DFT results

- trigonal SrB12H12 (11-20) surface (P31c), terminated by H (out of BH2) over H (out of BH), H, B (out of BH), BH, B, BH (out of BH2) and BH, from the bulk band edges: DFT-HSE06 E_vac − E_CBM 1.5 eV
- rhombohedral SrTi(BO3)2 (0001) surface (R-3), terminated by a half-occupied layer of Sr over BO3, from the bulk band edges: DFT-HSE06 E_vac − E_CBM 0.8 eV
- cubic Mg3NiO4 (310) surface (Pm-3m), terminated by Mg2O2 over MgNiO2, from the bulk band edges: DFT-HSE06 E_vac − E_CBM 0.7 eV
- tetragonal Sr2CuGe2O7 (110) surface (P-42_1m), terminated by Sr over 2 O, from the bulk band edges: DFT-HSE06 E_vac − E_CBM 2.3 eV
- triclinic ordered Sb2Se2.25S0.75 (01-1) surface (P-1), terminated by 2 Se over 2 Se, from the bulk band edges: r2SCAN+rVV10 E_vac − E_CBM 4.6 eV
- orthorhombic MoTe2 (001) surface (Cmce), terminated by Te over Mo, pattern: 2 of 2 that end so, from the bulk band edges: DFT-HSE06 E_vac − E_CBM 3.8 eV [experiment: MoTe2 (P63/mmc): electron affinity 4.14 eV (film, 5.6 nm, UPS valence edge combined with the Tauc gap)]
- rhombohedral Li7NbO6 (0001) surface (R3), terminated by 3 Li over 3 O and Li, from the bulk band edges: DFT-r2SCAN E_vac − E_CBM 0.2 eV
- monoclinic C4H6DyFO6 (110) surface (C2/m), terminated by O over DyHO, from the bulk band edges: DFT-HSE06 (remark: 4f levels left out) E_vac − E_CBM 1.9 eV